Simulation summary

## MgO$_{5}$Se$_{2}$ (space group No. 60), vanadium-for-magnesium substitution, in the growth that favours it most
r²SCAN with HSE06 band edges results
ΔE$_{f}$(q = -3) with the Fermi energy at the VBM: 12.95 eV

## SiC$_{2}$N$_{4}$ (100) grown on cadmium metaarsenate (10$\bar{1}$2)
r²SCAN+rVV10 results
work of separation: 0.67 J/m^2

## AuCaLaSe$_{3}$ (space group No. 11)
r²SCAN+rVV10 results
electric field gradient (EFG) V$_{zz}$ at gold nuclei: 23.1 ×10²¹ V/m²
asymmetry parameter η of the Au EFG tensor: 0.14
magnitude of e²qQ/h at the Au site: 306 MHz
max. NQR freq. (Au): 153 MHz

## Ge$_{2}$IrLa$_{5}$ (space group No. 62), Ir-193 Moessbauer spectrometry
DFT-r2SCAN results
Ir Mössbauer ΔE$_{Q}$: 6.05 mm/s
electric field gradient (EFG) V$_{zz}$ at iridium nuclei: 36.0 ×10²¹ V/m²
asymmetry parameter η of the Ir EFG tensor: 0.75

## cubic FeO$_{4}$V$_{2}$
r²SCANh results
Fe spin magnetic moment m$_{s}$: 3.30 μB
V spin magnetic moment m$_{s}$: 1.53 μB
experimental value: ordered moment = 0.85 μB (spinel, for V)

## strontianite (CO$_{3}$Sr), at 300 K
DFT-r2SCAN results
anharmonic phonon linewidth as a percentage of phonon frequency (weighted by heat capacity): 1.8

## NbPd2Pt (space group Pmmn)
DFT-r2SCAN results
electric field gradient (EFG) V$_{zz}$ at palladium nuclei: 0.30 ×10²¹ V/m²
asymmetry parameter η of the Pd EFG tensor: 0.93

## BaNaO$_{9}$P$_{3}$ (space group No. 19), at 600 K
DFT-r2SCAN results
intragranular κ$_{lat}$ along the a axis (grain size 100 nm): 0.54 W/mK
lattice contribution to the thermal conductivity along c within one grain of size 100 nm: 0.67 W/mK

## Cr$_{4}$MoV$_{3}$ (space group No. 47)
DFT-r2SCAN results
C66: 61.9 GPa

## Co5NiGa6 (space group Cmmm)
r²SCAN with spin–orbit coupling results
m$_{orb}$(Ni) for M ∥ c: 0.010 μB
orbital moment μ$_{L}$ of Ni for b-axis magnetisation: 0.002 μB

## Cu$_{3}$O$_{4}$Ti (space group No. 12)
r²SCAN+U results
calculated bandgap: 0.82 eV
experimental value: Cu3O4Ti (phase not stated): optical gap = 2.15 eV ((Ahν)^1/2 plot, UV-Vis DRS Tauc plot)

## LiNPuS (space group No. 166)
DFT-r2SCAN results
fully spin-polarised energy range at the top of the valence band: 0.85 eV
spin splitting between the conduction band edges: 0.98 eV

## Bi$_{2}$Ti$_{4}$Zn (space group No. 140)
DFT-r2SCAN results
magnetic Curie temperature: 279 K
T$_{ord}$ (mean field): 424 K
Weiss temperature: 424 K

## Ia-3 Y2O3(110) on Pm-3m CsPbBr3(110)
r²SCAN+rVV10 with HSE06 band edges results
remark: this method missed its lab check
barrier height for electrons going from CsPbBr$_{3}$ to Y$_{2}$O$_{3}$: 2.34 eV

## Ga4Sb3As (space group I-42m), O on Sb's site, site 4d at 0 0.5 0.25
DFT-HSE06 results
transition level ε(+/−) measured from the VBM: 0.24 eV
transition level ε(+/−) measured down from the CBM: 0.63 eV

## Al$_{3}$MnPd$_{2}$Ti$_{3}$ (space group No. 189)
DFT-r2SCAN results
magnetic Curie temperature: 51 K
T$_{ord}$ (mean field): 60 K
Weiss temperature: 60 K